Computed values

[r²SCAN+U] Mo2SnO6 (space group P2_1/c): E_f = -2.00 eV/atom
[r²SCAN] Sn2Zn2AsP3 (space group C2), (101) face: specific surface energy = 0.83 J/m²
[HISS] As2TeS2 (space group P2_1): computed HISS band gap = 2.31 eV, computed HISS minimum direct gap minus fundamental gap = 0.10 eV
[a fit to the RPA's screening (on r²SCAN's bands)] PbMg2As2 (space group P-3m1): screening parameter = 1.14 Å⁻¹
[HSE06] AlBe2PSe2 (space group P6_3mc): net spin moment = 0.00 μ_B/atom
[r²SCAN+U+rVV10] TiCl2 (space group Cmcm): computed smallest valence-to-conduction band separation at the same k-point = 1.53 eV
[r²SCAN] InCo2Sc (space group Fm-3m): E_f = -0.22 eV/atom
[r²SCAN+rVV10] PbSr4Te5 (space group R-3m): E_f = -1.72 eV/atom
[HSE06, on the structure from r²SCAN, of the electrons alone, at long wavelengths] GdAu3O6 (space group C2/c): optical birefringence from the HSE06 hybrid functional = 0.283, HSE06 refractive index = 2.399
[r²SCAN] Ag2BaGeS4 (space group I-42m): average volume per atom = 23.7 A^3/atom; vs expt.: volume 23.36 Å³/atom (diffraction)
[HSE06] Mg12SeS22 (space group P-3): net spin moment = 0.00 μ_B/atom
[HSE06+D3] Si7P8 (space group P2_1/m): HSE06-BTE average κ_lat at 300 K with no isotope scattering = 29.39 W/m-K
[r²SCAN] InNb6Si (space group F4_132): net spin moment = 0.00 μ_B/atom
[r²SCAN] Mo4VGeB2 (space group I4/mcm), (001) face: work function φ = 4.50 eV
[r²SCAN] Sn3In3Li2 (space group I-4m2): net spin moment = 0.00 μ_B/atom
[r²SCAN] LiKSi2 (space group I4_1/acd): density ρ = 1.48 g/cm³, energy above the lowest-energy combination of other phases = 61 meV/atom, crystal binding energy relative to isolated atoms = 3.07 eV/atom